AM05 predicts that Hg2Cd5S6Se [#44] has a computed direct band gap of 0.307 eV.
rev-vdW-DF2 predicts that Zr4O [#221] has a D(E) averaged from about 0.2 eV below to about 0.2 eV above E_F of 0.749 states/eV per atom.
optPBE-vdW predicts that AlIn3 [#65] has an atomic volume of 25.8 Å3/atom.
DFT-PBEsol predicts that Lu10CuAu [I4/mmm] (+1.2% uniaxial strain along [001]) has a D(E) averaged from about 0.4 eV below to about 0.4 eV above E_F of 1.244 states/eV per atom, a strain energy E_s of 0.629 meV per atom and a tension-positive uniaxial stress of 0.720 GPa.
DFT-HSE06 predicts that Sn2Co [#140] (+1.5% uniaxial strain along [110]) has an atomic volume of 17.8 Å3/atom. Experimentally, unstrained Sn2Co (I4/mcm) has a volume of 18.42 Å³/atom (diffraction).
SCAN+rVV10 gives Sc4AsSb2Bi [#10] an enthalpy of formation of -1.09 eV per atom.
DFT-r2SCAN predicts that Zr2AuAl2 [P4/mbm] has an enthalpy of formation of -0.65 eV per atom.
DFT-PBEsol predicts that Al2B4As3Sb3 [#156] has a VRH shear modulus G of 62.65 GPa, a Young's modulus (Voigt–Reuss–Hill average) of 153.4 GPa, a c11 of 183.4 GPa, a c12 of 44.40 GPa and a c13 of 40.35 GPa.
HISS predicts that Pt7Cu [Fm-3m] has a D(E) averaged from about 0.2 eV below to about 0.2 eV above E_F of 0.660 states/eV per atom.
HISS+SOC gives SnHg2ZnTe4 [P-4m2] a computed direct band gap of 1.050 eV and a direction-averaged hole mass m_h (harmonic mean) of 0.558 m0.
DFT-HSE06 predicts that AgCuS [P63/mmc] has a minimum optical phonon frequency ω_min at the Γ point (imaginary modes negative) of 19.16 1/cm.
DFT-HSE06 gives Sb3Ga2PAs4 [#44] an enthalpy of formation of 0.08 eV per atom.